Calculated properties

## K3Sc3ZrTe8 (R-3m, no. 166)
r²SCAN+rVV10 results
atomic volume: 33.5 Å3/atom

## Y4MnGa12 (Im-3m, no. 229)
r2SCAN results
atomic volume: 18.6 Å3/atom

## C7H6O2 (P21/c, no. 14)
r²SCAN+rVV10 results
atomic volume: 9.2 Å3/atom

## Sr2Cu3Sn5 (Ibam, no. 72)
r2SCAN results
atomic volume: 23.7 Å3/atom

## Tl2AgPuCl6 (P21/c, no. 14)
r²SCAN+U results
atomic volume: 29.4 Å3/atom

## KCmTe4 (P4/nbm, no. 125)
r²SCAN+rVV10 results
atomic volume: 34.1 Å3/atom

## C14H15NO2 (P-1)
r²SCAN+rVV10 results
atomic volume: 8.4 Å3/atom
experiment: volume = 8.68 Å³/atom (293 K, diffraction)

## RhIr2Ga3 (P4/mmm, no. 123)
r2SCAN results
atomic volume: 13.7 Å3/atom

## FeGa5 (I4/mcm)
r2SCAN results
atomic volume: 16.0 Å3/atom

## V5Ru2Ir (I4/mmm)
r2SCAN results
atomic volume: 13.4 Å3/atom

## MnRhPtIn (I-4m2, no. 119)
r2SCAN results
atomic volume: 15.7 Å3/atom

## La2Ru2Ge (C2/c, no. 15)
r2SCAN results
atomic volume: 21.9 Å3/atom

## NbV2Pt (Ama2, no. 40)
r2SCAN results
atomic volume: 15.1 Å3/atom

## Sr2MnPd3Sb4 (P-4m2, no. 115)
r2SCAN results
atomic volume: 23.8 Å3/atom

## AuV3O9 (C2/c, no. 15)
r2SCAN results
atomic volume: 16.5 Å3/atom

## TlBa2Cr2F11 (I4/mmm, no. 139)
r²SCAN+U results
atomic volume: 16.7 Å3/atom

## EuRh3Ge7 (R-3c, no. 167)
r2SCAN results
atomic volume: 17.0 Å3/atom

## YPd3O6 (Cmmm, no. 65)
r2SCAN results
atomic volume: 12.0 Å3/atom

## Ba3CeTe7 (Imm2, no. 44)
r²SCAN+rVV10 results
atomic volume: 37.8 Å3/atom

## CuRhBr6 (C2/m, no. 12)
r²SCAN+rVV10 results
atomic volume: 25.7 Å3/atom

## CaPd7 (Fm-3m, no. 225)
r2SCAN results
atomic volume: 15.8 Å3/atom

## YAuZn3 (Cmcm, no. 63)
r2SCAN results
atomic volume: 18.6 Å3/atom

## Zr2FeIn (P4/mmm, no. 123)
r2SCAN results
atomic volume: 19.5 Å3/atom

## SrHoInCl6 (P-31c, no. 163)
r²SCAN+rVV10 results
atomic volume: 31.9 Å3/atom